DFT results

| Compound | Space group | Case | Theory | Remark | Result | measured |
|---|---|---|---|---|---|---|
| zinc-blende cadmium(II) telluride | - | -0.5% axial strain in the [111] direction | PET-MAD-S 1.6 (machine-learned potential) | - | energy relative to the unstrained cell 0.157 meV/atom; uniaxial stress, positive in tension -0.253 GPa | - |
| CrTi5 | P4/mmm, No. 123 | - | PET-OMat-S (machine-learned potential) | - | lowest optical phonon at the zone centre (negative if imaginary) 73.67 cm⁻¹ | - |
| PbLaSbO6 | P312, No. 149 | (11-20) biaxial strain, ε = +2% | r2SCAN | - | static dielectric constant 16.0 | - |
| NiCuIn4 | P4/mmm | - | r2SCAN | - | volume 20.1 Å³ per atom | - |
| PtFe3B2 | Fmm2, No. 42 | with the lattice vectors of Fe3NiB2 | PBEsol | - | density of states within about 0.2 eV of the Fermi level 0.763 states/eV per atom; spin polarisation near the Fermi level -29.39 %; largest spin moment on one atom 1.790 μB | - |
| TiZrCa2N4 | P4mm, No. 99 | - | HSE06 | - | calculated band gap 2.17 eV | - |
| BaMn2P2O | P4/mmm | - | PBEsol+DMFT | - | largest lasting moment of a d shell in the paramagnet 3.204 μB; largest instantaneous moment of a d shell 3.448 μB | - |
| Zn4HgTe5 | R3m, No. 160 | uniaxial [1-100] strain of +3%, laterally clamped | PBEsol | without LO-TO splitting | highest zone-center phonon 189 cm⁻¹ | - |
| CaBaSe2O6 | R-3, No. 148 | - | r2SCANh+SOC | - | calculated smallest direct gap 5.775 eV | - |
| ZnCdMgO3 | P3m1, No. 156 | (0001) biaxial strain, ε = -0.5% | PBEsol | - | energy relative to the unstrained cell 0.357 meV/atom; mean in-plane stress, positive in tension -0.944 GPa | - |
| GaTi2 | P63/mmc, No. 194 | - | r2SCAN | - | density 5.731 g/cm³; mean distance to the nearest neighbour 2.643 Å; lattice constant a 4.504 Å; lattice constant c 5.458 Å; mean distance from the Ga site to its 11 nearest neighbours 2.807 Å | a = 4.51 Å (NiAs type) |
| h-boron nitride | - | +1% axial strain in the [11-20] direction | DD-RSH-CAM | - | calculated band gap 6.54 eV | unstrained BN (hexagonal layered, P63/mmc): band gap 6.08 eV (two-photon excitation spectroscopy) |
| CuPt-ordered Ga2PAs | - | - | PBEsol | - | calculated smallest direct gap 0.947 eV | GaP0.5As0.5 (alloy, F-43m): smallest direct gap 2.04 eV (polycrystal, 1e+17 carriers per cm³, 300 K, electroreflectance) |
| HfRhBi | F-43m | - | r2SCAN | - | electron effective mass 0.15 electron masses | - |
| AlCdNiZr | P-6m2, No. 187 | with the lattice vectors of ZrNiAuAl | BLYP | - | density of states within about 0.2 eV of the Fermi level 0.471 states/eV per atom | - |
| Sn2Ge2SSe3 | Pm, No. 6 | (001) biaxial strain, ε = +3% | MS1 | - | calculated smallest direct gap 1.216 eV | - |